[LDA] diamond-cubic Ge [Fd3̄m] (remark: without LO-TO splitting): highest phonon wavenumber at q = 0 (without LO–TO splitting) = 290 cm⁻¹; vs measured: highest zone-centre phonon 300.5 cm⁻¹ (diamond cubic, 300 K, micro-Raman spectroscopy)
[PBEsol] Sc2InAlO6 [R3], at 2 GPa (remark: without LO-TO splitting): highest phonon wavenumber at q = 0 (without LO–TO splitting) = 654 cm⁻¹
[PET-MAD-S 1.6 (machine-learned potential)] trigonal AlGaInAs₃ [P3m1] (remark: without LO-TO splitting): highest phonon wavenumber at q = 0 (without LO–TO splitting) = 369 cm⁻¹
[MACE-MPA-0 (machine-learned potential)] trigonal YbMn₂SbBi [P3m1] (remark: without LO-TO splitting): highest phonon wavenumber at q = 0 (without LO–TO splitting) = 158 cm⁻¹
[PET-MAD-S 1.6 (machine-learned potential)] trigonal AlBP₂ [P3m1], lattice parameters set to GaBP₂ values (remark: without LO-TO splitting): highest phonon wavenumber at q = 0 (without LO–TO splitting) = 716 cm⁻¹
[MACE-MPA-0 (machine-learned potential)] rhombohedral Al₃Sc₄N₇ [R3m] (remark: without LO-TO splitting): highest phonon wavenumber at q = 0 (without LO–TO splitting) = 693 cm⁻¹
[SevenNet-0 (machine-learned potential)] orthorhombic Hf₂LaNaO₆ [Imm2] (remark: without LO-TO splitting): highest phonon wavenumber at q = 0 (without LO–TO splitting) = 776 cm⁻¹
[PBEsol] tetragonal NbP [I4₁md], ε_[110] = -1%, uniaxial (remark: without LO-TO splitting): highest phonon wavenumber at q = 0 (without LO–TO splitting) = 392 cm⁻¹; vs measured: unstrained NbP (non-centrosymmetric body-centred tetragonal (NbAs type), I41md): highest zone-centre phonon 389.2 cm⁻¹ (single crystal, 300 K, polarized micro-Raman)
[MACE-MPA-0 (machine-learned potential)] monoclinic SbAlP₂ [Cm] (remark: without LO-TO splitting): highest phonon wavenumber at q = 0 (without LO–TO splitting) = 380 cm⁻¹
[PET-OMat-S (machine-learned potential)] Co7Cu3 [Amm2] (remark: without LO-TO splitting): highest phonon wavenumber at q = 0 (without LO–TO splitting) = 279 cm⁻¹
[MACE-MPA-0 (machine-learned potential)] trigonal MgCaSrBaGe₂O₈ [P3m1] (remark: without LO-TO splitting): highest phonon wavenumber at q = 0 (without LO–TO splitting) = 794 cm⁻¹
[MACE-MPA-0 (machine-learned potential)] orthorhombic BGaAlP₃ [Imm2] (remark: without LO-TO splitting): highest phonon wavenumber at q = 0 (without LO–TO splitting) = 488 cm⁻¹
[PET-OMAD-S (machine-learned potential)] hexagonal NbTa₅N₆ [P6̄] (remark: without LO-TO splitting): highest phonon wavenumber at q = 0 (without LO–TO splitting) = 707 cm⁻¹
[PBE+D3(BJ)] GaP [F-43m], on the lattice of InP (remark: without LO-TO splitting): highest phonon wavenumber at q = 0 (without LO–TO splitting) = 267 cm⁻¹; vs measured: unstrained GaP (zinc blende, F-43m): highest zone-centre phonon 367.3 cm⁻¹ (300 K, Raman scattering)
[PET-OMat-S (machine-learned potential)] 3C-SiC [F-43m], +1% biaxial strain in the (001) plane (remark: without LO-TO splitting): highest phonon wavenumber at q = 0 (without LO–TO splitting) = 766 cm⁻¹; vs measured: unstrained SiC (3C (zinc blende), F-43m): highest zone-centre phonon 797.5 cm⁻¹ (292 K, FTIR reflectance)
[PET-OMat-S (machine-learned potential)] orthorhombic SnCu₂Bi [Pmmn] (remark: without LO-TO splitting): highest phonon wavenumber at q = 0 (without LO–TO splitting) = 203 cm⁻¹